Simulation summary

Y$_2$ScInN$_4$ (space group C2/m), (100) biaxial strain, ε = +1%; GGA-PBE; energy relative to the unstrained cell 2.954 meV/atom; mean in-plane stress, positive in tension 3.607 GPa
MnWP$_2$ (space group P-6m2), P = 3 GPa; LDA; density of states within about 0.4 eV of the Fermi level 0.553 states/eV per atom; largest spin moment on one atom 1.323 μB
Hf$_3$SnS$_8$ (space group P-3m1); r2SCAN+rVV10; volume 23 Å³/atom
fcc gold; LDA; density of states within about 0.2 eV of the Fermi level 0.269 states/eV per atom; mean Fermi velocity 14.02 10⁵ m/s; shear modulus (Hill average) 27.39 GPa; Young's modulus (Hill average) 78.17 GPa; elastic constant C11 193.4 GPa; elastic constant C12 169.8 GPa; vs observed: shear modulus 27 GPa, Young's modulus 80 GPa, C11 186 GPa (fcc, single crystal, 298 K), C12 157 GPa (single crystal, 298 K, adiabatic)
21R-SiC (space group R3m), +1.5% uniaxial strain along [1-100]; GFN1-xTB (tight binding); theoretical band gap 2.1 eV; vs observed: unstrained SiC (21R, R3m): band gap 2.86 eV (exciton energy gap, at 4.2 or 6 K)
BaSrZr$_2$O$_6$ (space group R3m); MACE-MPA-0 (machine-learned potential); volume 15 Å³/atom
Cs2HgTe2 (space group Pbam); PET-MAD-S 1.6+D3(BJ) (machine-learned potential); bulk modulus 12 GPa
PO$_2$ (space group Fm-3m); GGA-PBE; theoretical band gap 0.0 eV
MoN (space group P63/mmc), +1.6% uniaxial strain along [0001], other dimensions held; GGA-PBEsol; density of states within about 0.2 eV of the Fermi level 0.388 states/eV per atom; energy relative to the unstrained cell 6.104 meV/atom; uniaxial stress, positive in tension 12.55 GPa
Ni2MnIn (space group Fm-3m); PET-OMat-S (machine-learned potential); energy of formation -0.1 eV/atom; vs observed: formation enthalpy -0.2539 eV/atom (298 K, direct reaction calorimetry)
ordered W$_{0.5}$Mo$_{0.5}$Te$_2$ (space group P-6m2); optB88-vdW; shear modulus (Hill average) 25.05 GPa; Young's modulus (Hill average) 61.42 GPa; elastic constant C11 119.8 GPa; elastic constant C12 32.60 GPa; elastic constant C13 11.23 GPa
CaPb2Zr3O9 (space group P4mm), -1% biaxial strain in the (001) plane; GGA-PBEsol; lattice constant a 4.047 Å; lattice constant c 12.98 Å; density 6.809 g/cm³; mean distance to the nearest neighbour 2.107 Å; shortest distance from Ca to its first shell of neighbours 2.385 Å; longest distance from Ca to its first shell of neighbours 2.385 Å
ordered Hf$_{0.5}$Zr$_{0.5}$O$_2$ (space group P-4m2); AM05; lowest optical phonon at the zone centre (negative if imaginary) 87.54 cm⁻¹
CuCo$_2$MnGe$_2$ (space group P-3m1); GGA-PBEsol; volume 12 Å³/atom
WReS4 (space group P-6m2); r²SCAN; density of states within about 0.2 eV of the Fermi level 0.558 states/eV per atom
wurtzite aluminum nitride; WC (remark: doubtful: it includes the strain energy of another functional's geometry); energy of formation -1.5 eV/atom; vs observed: formation enthalpy -318 kJ/mol, or -1.648 eV/atom (hexagonal, 298 K)
Zr2CO (space group Imma); GGA-PBE; density of states within about 0.4 eV of the Fermi level 0.316 states/eV per atom; energy relative to the R-3m order 43.47 meV/atom
Ga2AlBAs4 (space group Pm), -0.75% uniaxial strain along [100]; MACE-MPA-0 (machine-learned potential); volume 21 Å³/atom
Li$_2$MgNb$_2$O$_7$ (space group I4/mmm); HSE06@PBE; theoretical smallest direct gap 4.039 eV
Mo$_4$InSe$_8$ (space group F-43m), under uniaxial strain of +3% in the [110] direction; GGA-PBEsol (remark: doubtful: the gap is so narrow that the bands may be crossed or inverted); theoretical band gap 0.1 eV
TiVO4 (space group Cm); MACE-MPA-0 (machine-learned potential); volume 12 Å³/atom
titanium orthosilicate (space group C2); MACE-MPA-0+D3(BJ) (machine-learned potential); volume 18 Å³/atom
CaRuO$_2$Se (space group P4/mmm); GGA-PBE; density of states within about 0.2 eV of the Fermi level 0.570 states/eV per atom
Fe$_3$Pd$_4$Pt (space group I4/mmm); r²SCAN; net moment 1.4 μB/atom
Mn$_3$Ga (space group Pm-3m); MACE-MPA-0 (machine-learned potential); energy of formation -0.1 eV/atom
Hf$_3$SnO$_8$ (space group P-43m); r²SCAN; volume 11 Å³/atom
DyCuMnSn2 (space group P4/nmm); GGA-PBE; energy of formation -0.3 eV/atom
ordered Cd$_{0.5}$Zn$_{0.5}$O (space group P-4m2), (100) biaxial strain, ε = +1%; GGA-PBEsol; volume 14 Å³/atom
Co$_3$N$_4$ (space group Fd-3m); SCAN; density of states within about 0.4 eV of the Fermi level 0.561 states/eV per atom
zinc-blende GaAs (space group F-43m), -1.2% biaxial strain in the (110) plane; bond-order (force field); volume 22 Å³/atom; vs observed: unstrained GaAs (F-43m): volume 22.59 Å³/atom (diffraction)
Cr$_2$NbC$_3$ (space group P-3m1); GGA-PBE; volume 10 Å³/atom
CoGa$_3$ (space group P4$_2$/mnm); GGA-PBE; lattice constant a 6.274 Å; lattice constant c 6.486 Å; density 6.975 g/cm³; mean distance to the nearest neighbour 2.379 Å; shortest distance from Ga to its first shell of neighbours 2.373 Å; longest distance from Ga to its first shell of neighbours 2.905 Å; vs observed: a = 6.242, c = 6.441 Å (powder X-ray diffraction with Si internal standard)